Calculated properties

PBE0@PBE run on ordered W0.5Mo0.5O3 (Amm2, #38) finished: calculated smallest direct gap = 3.101 eV
HSE06@PBE run on wolframite InTaO4 (P2/c), (010) surface, 5.8 Å film finished: calculated smallest direct gap = 4.714 eV
HSE06@PBE run on ordered Mg0.5Zn0.5Se, (11-20) film, thickness ≈ 10 Å finished: calculated smallest direct gap = 3.269 eV
rev-vdW-DF2 run on Sc2O3 (C2/m) finished: calculated smallest direct gap = 3.943 eV; vs measured: Sc2O3 (cubic, Ia-3): band gap = 6.0 eV
PBE0@PBE run on 4H-silicon carbide (P63mc, #186), (10-10) slab, 8.0 Å layer with hydrogen surface passivation finished: calculated smallest direct gap = 4.424 eV; vs measured: bulk SiC (cubic, F-43m): smallest direct gap = 6.0 eV (300 K)
HSE06@PBE run on thortveitite-type yttrium pyrosilicate, (110) slab, film thickness 10.7 Å finished: calculated smallest direct gap = 5.943 eV
DFT (LDA) run on BiSbSeTe2 (R3m), sheet, 3 layers finished: calculated smallest direct gap = 0.316 eV
HSE06@PBE run on MoBaS4 (I41/a, #88), (001) slab, film thickness 4.1 Å finished: calculated smallest direct gap = 2.871 eV
r²SCAN+rVV10 run on BiSbSTe2 (R3m, #160), sheet, 1L finished: calculated smallest direct gap = 1.444 eV
PBE+D4 run on ordered InAs0.5Sb0.5 (Pmn21, #31), (100) slab, film thickness 6.8 Å finished: calculated smallest direct gap = 0.445 eV; vs measured: InAs0.5Sb0.5 (alloy, zinc blende, F-43m): band gap = 0.11 eV (film, 5 K, magneto-infrared transmission)
TPSS run on cubic aluminum antimonide, (110) slab, film thickness 4.4 Å finished: calculated smallest direct gap = 1.670 eV; vs measured: bulk AlSb (F-43m): smallest direct gap = 2.22 eV (300 K, optical)
HSE06@PBE run on Hf3S4Se2 (C2/m, #12), sheet, 2 layers thick finished: calculated smallest direct gap = 1.819 eV